DFT results

Al1 Au2 Zn1 in P6₃/mmc; PET-OMat-S (machine-learned potential); elastic constant C44 13.88 GPa; Poisson's ratio (Hill average) 0.400; longitudinal speed of sound in a polycrystal 3.483 km/s; transverse speed of sound in a polycrystal 1.421 km/s; elastic Debye temperature 184.1 K
InMnGaF6 in P312; PBEsol0; elastic constant C44 9.39 GPa; largest spin moment on one atom 4.448 μB; Poisson's ratio (Hill average) 0.358; longitudinal speed of sound in a polycrystal 3.667 km/s; transverse speed of sound in a polycrystal 1.724 km/s; elastic Debye temperature 227.6 K
TaNbN2 in P-6; PET-OMat-S (machine-learned potential); elastic constant C44 178.2 GPa; Poisson's ratio (Hill average) 0.266; longitudinal speed of sound in a polycrystal 7.025 km/s; transverse speed of sound in a polycrystal 3.967 km/s; elastic Debye temperature 579.9 K
Co5 Cu1 in P-62m; PET-OMat-S (machine-learned potential); elastic constant C44 70.02 GPa; Poisson's ratio (Hill average) 0.299; longitudinal speed of sound in a polycrystal 5.642 km/s; transverse speed of sound in a polycrystal 3.022 km/s; elastic Debye temperature 452.4 K
Ge1 Pb2 Si7 in R3m; PET-OMAD-S (machine-learned potential); elastic constant C44 24.56 GPa; Poisson's ratio (Hill average) 0.301; longitudinal speed of sound in a polycrystal 4.665 km/s; transverse speed of sound in a polycrystal 2.491 km/s; elastic Debye temperature 288.4 K
Al2 Hf1 V1 in I4/mmm; PET-MAD-S 1.6 (machine-learned potential); elastic constant C44 99.30 GPa; Poisson's ratio (Hill average) 0.346
In3 Sc2 Sr1 in P4/mmm; PET-MAD-S 1.6 (machine-learned potential); elastic constant C44 38.65 GPa; Poisson's ratio (Hill average) 0.363
As1 Ga4 P1 Sb2 in I-4; PET-MAD-S 1.6 (machine-learned potential); elastic constant C44 48.09 GPa; Poisson's ratio (Hill average) 0.239; Vickers hardness (empirical estimate) 5.597 GPa; longitudinal speed of sound in a polycrystal 4.543 km/s; transverse speed of sound in a polycrystal 2.660 km/s; elastic Debye temperature 300.7 K
zinc blende CuO; DFT (PBEsol); elastic constant C44 32.46 GPa; Poisson's ratio (Hill average) 0.449 [experimental value: CuO (C2/c): Poisson's ratio = 0.31 (polycrystal, measured elastic data extrapolated to full density)]
Cd3 Pb1 Se4 in I-42m; SevenNet-0+D3(BJ) (machine-learned potential); elastic constant C44 8.24 GPa; Poisson's ratio (Hill average) 0.414; longitudinal speed of sound in a polycrystal 2.785 km/s; transverse speed of sound in a polycrystal 1.068 km/s; elastic Debye temperature 114.7 K
Ba2 Cu1 N1 Pt1 in P4/mmm; MACE-MPA-0 (machine-learned potential); elastic constant C44 12.14 GPa; Poisson's ratio (Hill average) 0.301; longitudinal speed of sound in a polycrystal 3.225 km/s; transverse speed of sound in a polycrystal 1.722 km/s; elastic Debye temperature 193.2 K
Ca1 Ge2 Mg1 Rh2 in P-3m1; PET-OMat-S (machine-learned potential); elastic constant C44 37.81 GPa; Poisson's ratio (Hill average) 0.266; longitudinal speed of sound in a polycrystal 4.743 km/s; transverse speed of sound in a polycrystal 2.679 km/s; elastic Debye temperature 335.5 K
Al4 As3 Ga1 P2 in R3m; PET-OMAD-S (machine-learned potential); elastic constant C44 33.01 GPa; Poisson's ratio (Hill average) 0.277; Vickers hardness (empirical estimate) 5.731 GPa; longitudinal speed of sound in a polycrystal 5.899 km/s; transverse speed of sound in a polycrystal 3.278 km/s; elastic Debye temperature 388.9 K
Au1 Na3 O1 in Pm-3m; DFT (PBEsol); elastic constant C44 19.10 GPa; Poisson's ratio (Hill average) 0.240; longitudinal speed of sound in a polycrystal 3.576 km/s; transverse speed of sound in a polycrystal 2.091 km/s; elastic Debye temperature 259.1 K
hexagonal diamond Si; r2SCAN meta-GGA; elastic constant C44 54.08 GPa; Poisson's ratio (Hill average) 0.215; longitudinal speed of sound in a polycrystal 9.023 km/s; transverse speed of sound in a polycrystal 5.435 km/s; elastic Debye temperature 658.0 K [experimental value: Si (Fd-3m): Poisson's ratio = 0.22 (polycrystal, polysilicon), longitudinal speed of sound = 9 km/s (anisotropic), Debye temperature = 630 K (approximate, rounded value); Si (diamond, Fd-3m): transverse speed of sound = 5845 m/s (298 K)]
Al3 As1 Ga5 N7 in P3m1; MACE-MPA-0 (machine-learned potential); elastic constant C44 54.95 GPa; Poisson's ratio (Hill average) 0.279; Vickers hardness (empirical estimate) 10.36 GPa; longitudinal speed of sound in a polycrystal 6.686 km/s; transverse speed of sound in a polycrystal 3.700 km/s; elastic Debye temperature 529.2 K